compound; symmetry; system; theory; remark; calculated band gap [eV]; measured
wurtzite CdS; P63mc; on the r2SCAN+rVV10 structure; G0W0@HSE06; -; 2.75; band gap = 2.53 eV (298 K)
Cs2Ag2TiS4; P42/mcm; on the r2SCAN+rVV10 structure; G0W0@HSE06; -; 2.97; band gap = 2.44 eV (optical absorption)
CsHoZnTe3; No. 63; geometry optimized at the r²SCAN+rVV10 level; r2SCAN0; 4f levels left out; 2.95; band gap = 2.12 eV (orthorhombic, approximate)
Li2PbGeS4; I-42m; -; B3LYP; -; 3.31; band gap = 2.41 eV